Within BEEF-vdW, Mg2Ni (I4/mcm) is found to have a ΔHf of -0.18 eV per atom. When Mg2Ni (P6222) is measured, the formation enthalpy is -36.3 kJ/mol (calorimetry).
CsCl-type FeSi was studied in sX-LDA, where its calculated VBM–CBM gap equals 0.00 eV. In experiments on FeSi (B20, P213), the band gap is 0.05 eV (at low temperature, approximate).
TiV4W (F-43m) (+2% biaxial strain in the (001) plane) was studied in TM, where its V/N equals 14.5 Å³/atom.
AlGaIn2S4 (C2) was studied in DFT (PBEsol), where its average electron effective mass equals 0.24 m₀.
CeIrSi3 (I4mm) was studied in r2SCAN meta-GGA (remark: doubtful), where its V/N equals 17.7 Å³/atom.
CSn2 (I-4m2) was studied in AM05, where its calculated VBM–CBM gap equals 0.00 eV.
Cl4InMoO (C2) was studied in DFT-LDA (remark: doubtful), where its largest local magnetic moment (spin contribution) equals 0.000 μ_B.
Within DFT (PBEsol), Br6LuRbZn (P312) is found to have a total (electronic + ionic) dielectric constant of 8.0.
Zr2Cu2Si2AsP (P4mm) was studied in HISS+SOC, where its V/N equals 15.5 Å³/atom.
Within SOGGA, KLaS2 (R-3m) (+1.5% uniaxial strain along [1-100]) is found to have an E(ε) − E(0) of 1.277 meV atom⁻¹ and a uniaxial tensile stress (negative in compression) of 1.027 GPa.
Within r2SCAN meta-GGA, Mn5W (C2/m) (remark: doubtful: the cells may be in different spin or electronic states, so their differences needn't come from the stated change) is found to have a magnetic moment of 0.97 Bohr magnetons per atom.
Within DFT (PBEsol), B2Ga2InSb5 (R3m) is found to have a V/N of 25.1 Å³/atom.
Within r2SCAN meta-GGA, Mo2Se6Ti (P3m1) (-1.5% biaxial strain in the (0001) plane, other dimensions held) is found to have a DOS within ~0.2 eV of EF of 0.134 states/eV per atom.
Within PET-OMat-S (machine-learned potential), Sc2Se3 (P21/m) is found to have a lowest optical phonon frequency at Γ (imaginary shown as negative) of 57.60 cm^-1, an average lattice thermal conductivity at room temperature of 2.843 W/m·K and an average lattice thermal conductivity of the isotopically pure crystal at room temperature of 2.873 W/m·K.
Within HSE06 hybrid DFT, SrCu3Ag2 (Imm2) is found to have a B0 of 56 GPa.
MgScMoO4 (Imma) was studied in DFT (PBEsol), where its ΔHf equals -2.59 eV per atom.